GaAsO4 (I-4) / HSE06 / cell volume per atom 16.9 Å³ per atom; vs lab value: GaAsO4 (P3121): volume = 13.61 Å³/atom (173 K, diffraction)
SrMgScPt2 (F222) / HSE06 / cell volume per atom 22.5 Å³ per atom
Ag2In2SeSTe2 (C2) / r2SCAN / cell volume per atom 29.9 Å³ per atom
Ag3SF (R3) / SevenNet-0 (machine-learned potential) / cell volume per atom 20.1 Å³ per atom
Ga7P4As3 (R3m) / r2SCAN / cell volume per atom 21.3 Å³ per atom
Cs4AgI3 (Cmmm), P = 4 GPa / MACE-MPA-0 (machine-learned potential) (remark: doubtful: it relaxed to a cell whose proportions differ from the given one's by over 8%) / cell volume per atom 44.3 Å³ per atom
CaS3 (Aea2) / PBEsol+D3(BJ) / cell volume per atom 20.3 Å³ per atom
Rb2NaHgF6 (Fm-3m) / optPBE-vdW / cell volume per atom 17.8 Å³ per atom
ordered Zn0.8Hg0.2O (I4/m) / LDA / cell volume per atom 10.2 Å³ per atom
CuAl3As2Se2 (P-4m2) / HSE06 / cell volume per atom 22.4 Å³ per atom
ZrS2 (Fd-3m) / PBEsol / cell volume per atom 22.7 Å³ per atom
MgCuZn (Pm) / PBEsol / cell volume per atom 14.7 Å³ per atom